Simulation summary

When Ba2AlGa3O8 in P1 is calculated with r²SCAN, the total (electronic + ionic) dielectric constant is 11. When ordered InTe$_{0.75}$S$_{0.25}$ in No. 6 is calculated with r²SCAN (remark: doubtful: it relaxed to a cell whose proportions differ from the given one's by over 8%), the CBM effective mass is 0.32 m_0. We ran PET-OMAD-S (machine-learned potential) on CoSi$_2$ (cobalt disilicide) in No. 140 (pressure: 1.5 GPa) and found that its lowest zone-centre optic mode frequency (negative when imaginary) is 177.1 cm-1. When ordered Sn$_{0.4}$Si$_{0.5}$Ge$_{0.1}$ in No. 44 is calculated with r2SCAN+rVV10, the computed band gap E$_g$ is 0.0 eV. We ran SevenNet-l3i5 (machine-learned potential) on WCoGe in P63mc and found that its G$_{VRH}$ is 54.35 GPa, its Young's modulus (Voigt–Reuss–Hill average) is 149.4 GPa, its stiffness matrix element C11 is 320.0 GPa, its stiffness matrix element C12 is 197.4 GPa, its stiffness matrix element C13 is 144.6 GPa and its stiffness matrix element C33 is 226.0 GPa. We ran PET-OMAD-S (machine-learned potential) on PtRu in No. 123 and found that its transverse elastic wave velocity in the polycrystal is 3.055 km/s and its Debye temperature (elastic) is 418.8 K. When BePbSn2Te4 in P2/m, No. 10 is calculated with PET-OMAD-S (machine-learned potential), the G$_{VRH}$ is 20.33 GPa, the Young's modulus (Voigt–Reuss–Hill average) is 53.39 GPa, the ν$_H$ is 0.313, the aggregate compressional wave velocity V$_P$ is 3.252 km/s, the transverse elastic wave velocity in the polycrystal is 1.697 km/s and the Debye temperature (elastic) is 185.4 K. We ran AM05 on InAuPtLa in No. 160 and found that its E$_f$ is -0.7 eV atom⁻¹. When W$_2$Ta$_3$ in No. 166 is calculated with EAM (force field) (remark: without LO-TO splitting), the highest optical phonon frequency at Γ is 179 cm-1. When AlCd$_2$NaS$_4$ in No. 121 is calculated with PET-OMat-S+D3(BJ) (machine-learned potential) (remark: without LO-TO splitting), the highest optical phonon frequency at Γ is 447 cm-1. We ran r²SCAN on CoMn$_2$Ge in No. 216 (+1.5% [001] uniaxial strain, lateral dimensions fixed) (remark: without LO-TO splitting) and found that its highest optical phonon frequency at Γ is 267 cm-1. We ran r²SCAN on Ir$_7$Fe in No. 225 (remark: not the ground state; without LO-TO splitting) and found that its highest optical phonon frequency at Γ is 212 cm-1. When TaIrSi in F-43m (-3% uniaxial strain along [111]) is calculated with PET-MAD-S 1.6 (machine-learned potential), the lowest zone-centre optic mode frequency (negative when imaginary) is 203.3 cm-1. When InAgCu2Sn8 in I4/mmm is calculated with GGA-PBEsol, the DOS near E$_F$ (about ±0.4 eV) is 0.425 states/eV per atom, the stiffness matrix element C11 is 88.83 GPa, the stiffness matrix element C12 is 43.07 GPa, the stiffness matrix element C13 is 54.64 GPa, the stiffness matrix element C33 is 74.69 GPa and the stiffness matrix element C44 is -4.43 GPa. We ran MS-B86bl on Ru$_6$ScP$_4$ in No. 187 and found that its E$_f$ is -0.7 eV atom⁻¹. When InBi (indium monobismuthide) in No. 129 is calculated with rVV10, the lowest zone-centre optic mode frequency (negative when imaginary) is 36.19 cm-1. We ran GGA-PBEsol on ZrGa2 in Cmcm and found that its E$_f$ is -0.5 eV atom⁻¹. We ran PET-OMAD-S (machine-learned potential) on GaZnScHf in No. 216 and found that its B$_0$ is 99 GPa. As measured, unstrained LaScO3 (Pnma) has a volume of 13.31 Å³/atom (diffraction). We ran GGA-PBEsol on perovskite lanthanum scandium oxide (+1.6% equibiaxial strain in (001)) and found that its atomic volume is 13 Å³ per atom. We ran GGA-PBEsol on InVO4 in I41/amd and found that its E$_f$ is -2.0 eV atom⁻¹. We ran r2SCAN+D3(BJ) on Sn$_2$O$_3$ (ditin trioxide) in No. 12 and found that its lowest zone-centre optic mode frequency (negative when imaginary) is 64.80 cm-1. Experiment gives MnO (Fm-3m) a volume of 10.97 Å³/atom (diffraction). We ran r²SCAN on MnO (manganese monoxide) in No. 36 and found that its atomic volume is 13 Å³ per atom. We ran GGA-PBEsol on AlGa$_2$NP$_2$ in No. 156 (+1% equibiaxial strain in (0001)) and found that its lowest zone-centre optic mode frequency (negative when imaginary) is 71.48 cm-1. When Pd2AuSn2 in P3m1 is calculated with r²SCAN, the phonon-limited in-plane resistivity ρ$_{ab}$ at 300 K is 24.15 μΩ-cm, the phonon resistivity ρ$_{ph}$ parallel to c at T = 300 K is 46.84 μΩ-cm, the electron-phonon coupling strength λ is 0.953 and the average distance an electron travels between collisions at 300 K is 6.799 nm.